Simulation summary

[r²SCAN] cubic perovskite BaRuO3 [Pm-3m, cubic]: V/N = 13.0 Å^3/atom; vs measured: BaRuO3 (R-3m): volume = 13.78 Å³/atom (diffraction)
[r²SCAN] KNiV3O9 [R3, rhombohedral]: net magnetic moment μ = 0.14 Bohr magnetons per atom
[GGA-PBE] cubic perovskite PbHfO3: V/N = 14.5 Å^3/atom; vs measured: PbHfO3 (Pbam): volume = 14.12 Å³/atom (diffraction)
[PBE+D3(BJ)] PbHgSe2 [P-6m2], at 0.5 GPa: a-axis lattice constant = 4.320 Å, lattice parameter c = 16.40 Å, crystal density = 7.088 g/cm3, mean NN distance = 2.718 Å, minimum first-shell coordination distance d_min of Pb = 2.854 Å, distance from Pb to its farthest first-shell neighbor = 2.854 Å